First-principles data

Calculations on NaMoF6 [C2/m] with r2SCAN+U yield a cell volume per atom of 17 Å³/atom. As measured, NaMoF6 (Fm-3m) has a volume of 17.19 Å³/atom (diffraction).
With DFT (PBE), we obtain for barium hexafluorostannate (BaSnF6) [P63/mmc] a total magnetic moment per atom of 0.0 μB per atom.